Calculated properties

Task: estimate the PBE+D3(BJ) result for hafnium tetrachloride (P2/c, monoclinic).
Answer: volume 27.3 Å³ per atom
Experiment gives it a volume of 27.35 Å³/atom (diffraction).

Q: What does GGA-PBE give for rhombohedral cesium germanium chloride (R3m, rhombohedral)?
A: The volume is 33.7 Å³ per atom.

Q: What does PET-OMat-S (machine-learned potential) give for AlCu (P4/mmm, tetragonal)?
A: The volume is 13.8 Å³ per atom.
Experiment gives AlCu (C2/m) a volume of 14.03 Å³/atom (diffraction).

Task: estimate the GGA-PBEsol result for Ni3Sn (Pmmn, orthorhombic).
Answer: volume 12.4 Å³ per atom
As measured, Ni3Sn (Fm-3m) has a volume of 13.37 Å³/atom (diffraction).

Task: estimate the GGA-PBEsol result for W (Im-3m).
Answer: volume 15.7 Å³ per atom
In the lab, it shows a volume of 15.85 Å³/atom (diffraction).

Task: estimate the PBE+D3 result for barium diselenide (C2/c, monoclinic).
Answer: volume 33.1 Å³ per atom
When it is measured, the volume is 33.10 Å³/atom (diffraction).

Q: What does PET-MAD-S 1.6 (machine-learned potential) give for TiMo (P21/m, monoclinic)?
A: The volume is 16.1 Å³ per atom.

Q: What does SevenNet-0 (machine-learned potential) give for Mg3ZnS4 (Cmmm, orthorhombic)?
A: The volume is 17.5 Å³ per atom.

Q: What does r²SCAN give for BaCu2As2 (I4/mmm)?
A: The volume is 20.8 Å³ per atom.

Q: What does SevenNet-0+D3(BJ) (machine-learned potential) give for Rb3PtO2 (P42/mnm)?
A: The volume is 24.8 Å³ per atom.

Q: What does PBE+D3(BJ) give for Sn4SSe7 (Pm, monoclinic)?
A: The volume is 25.2 Å³ per atom.

Q: What does GGA-PBEsol give for SnSi9 (Cm, monoclinic)?
A: The volume is 21.3 Å³ per atom.